- MgHgSn2Sb4 [I-4]: PET-OMAD-S (machine-learned potential) (remark: without LO-TO splitting) highest optical phonon frequency at Γ 256 cm-1
- tetragonal Sr2Pd3CuBi4 [P-4m2, tetragonal], -2.4% [100] uniaxial strain, lateral dimensions fixed: HISS calculated band gap 0.00 eV
- C10H4N2S2 [P-1]: rVV10 V/N 12.3 Å³ per atom [measured: volume = 12.78 Å³/atom (173 K, diffraction)]
- orthorhombic BeHg2SSe2 [Cmc2_1, orthorhombic]: PBEsol V/N 22.9 Å³ per atom